{"formula": "Na2Cu2Mn2Cl11", "sg": "P-1", "xc": "r²SCAN+U", "heat of formation [eV atom⁻¹]": -1.3}
{"formula": "Y3RhSi3", "sg": "C2/m", "xc": "r²SCAN", "heat of formation [eV atom⁻¹]": -1.0}
{"formula": "Tl2ZnF8", "sg": "C2/m", "xc": "r²SCAN+rVV10", "heat of formation [eV atom⁻¹]": -2.2}
{"formula": "Li2C2O4", "sg": "P21/c", "measured": "formation enthalpy = -1375 kJ/mol, or -1.782 eV/atom (powder, 298.15 K, solution calorimetry)", "xc": "r²SCAN", "heat of formation [eV atom⁻¹]": -1.7}
{"formula": "C1b MnAuSn", "xc": "r²SCAN", "heat of formation [eV atom⁻¹]": -0.3}
{"formula": "Cs2NiSbAs", "sg": "Amm2", "xc": "r²SCAN", "heat of formation [eV atom⁻¹]": -0.5}
{"formula": "NiVF6", "sg": "R-3", "xc": "r²SCAN+U", "heat of formation [eV atom⁻¹]": -2.8}
{"formula": "KPt4P", "sg": "P-1", "case": "no spin", "xc": "r²SCAN", "heat of formation [eV atom⁻¹]": -0.3}
{"formula": "Ag2MgF4", "sg": "Cmmm", "xc": "HSE", "heat of formation [eV atom⁻¹]": -2.2}
{"formula": "TiH (titanium monohydride)", "sg": "P-3m1", "xc": "r²SCAN", "heat of formation [eV atom⁻¹]": -0.4}
{"formula": "Mo2ReB2", "sg": "P4/mbm", "xc": "GGA-PBE", "heat of formation [eV atom⁻¹]": -0.3}
{"formula": "SrAg2SnTe4", "sg": "I-42m", "xc": "r²SCAN+rVV10", "heat of formation [eV atom⁻¹]": -0.6}
{"formula": "Y2(CN2)3 (yttrium cyanamide)", "sg": "C2/m", "xc": "GGA-PBE", "heat of formation [eV atom⁻¹]": -0.8}
{"formula": "orthorhombic gallium iron oxide", "sg": "Pna2_1", "xc": "r²SCAN", "heat of formation [eV atom⁻¹]": -1.9}
{"formula": "Cs2Mo3As3", "sg": "P-6m2", "xc": "r²SCAN+rVV10", "heat of formation [eV atom⁻¹]": -0.4}
{"formula": "BaPtGe", "sg": "P2_13", "xc": "GGA-PBE", "heat of formation [eV atom⁻¹]": -0.9}
{"formula": "Be(BF4)F", "sg": "P6_3mc", "xc": "r²SCAN", "heat of formation [eV atom⁻¹]": -3.2}
{"formula": "K11Nd2As3", "sg": "P-3m1", "xc": "r²SCAN", "heat of formation [eV atom⁻¹]": -0.4}
{"formula": "Nd3CoNi2Ga3", "sg": "P-62m", "xc": "GGA-PBE", "heat of formation [eV atom⁻¹]": -0.5}
{"formula": "KMnO2", "sg": "I-42d", "xc": "r²SCAN+U", "heat of formation [eV atom⁻¹]": -1.8}
{"formula": "PbLuAgF6", "sg": "P-6", "xc": "HSE", "heat of formation [eV atom⁻¹]": -2.9}
{"formula": "BaZnNpN3", "sg": "P2_1/m", "xc": "r²SCAN", "heat of formation [eV atom⁻¹]": -1.0}
{"formula": "EuBPO5", "sg": "P3_121", "xc": "r²SCAN", "heat of formation [eV atom⁻¹]": -2.8}
{"formula": "UPtAs", "sg": "Cc", "xc": "r²SCAN", "heat of formation [eV atom⁻¹]": -1.0}
{"formula": "Na3Tl2Bi3", "sg": "Cmcm", "xc": "r²SCAN+rVV10", "heat of formation [eV atom⁻¹]": -0.2}
{"formula": "La2Mn2Si2C", "sg": "C2/m", "xc": "GGA-PBE", "heat of formation [eV atom⁻¹]": -0.5}
{"formula": "Li2Hg2O2BrCl", "sg": "Pmma", "xc": "GGA-PBE", "heat of formation [eV atom⁻¹]": -1.0}
{"formula": "K3Ti4F18", "sg": "R3", "xc": "r²SCAN", "heat of formation [eV atom⁻¹]": -3.6}
{"formula": "La2Co2Ni2P3", "sg": "I-4m2", "xc": "r²SCAN", "heat of formation [eV atom⁻¹]": -0.9}
{"formula": "ScNi4Sb", "sg": "F-43m", "xc": "r²SCAN", "heat of formation [eV atom⁻¹]": -0.3}
{"formula": "NaMn2FeO6", "sg": "Cm", "xc": "GGA-PBE", "heat of formation [eV atom⁻¹]": -1.6}
{"formula": "NH4Br2", "sg": "I4mm", "xc": "r²SCAN+rVV10", "heat of formation [eV atom⁻¹]": -0.5}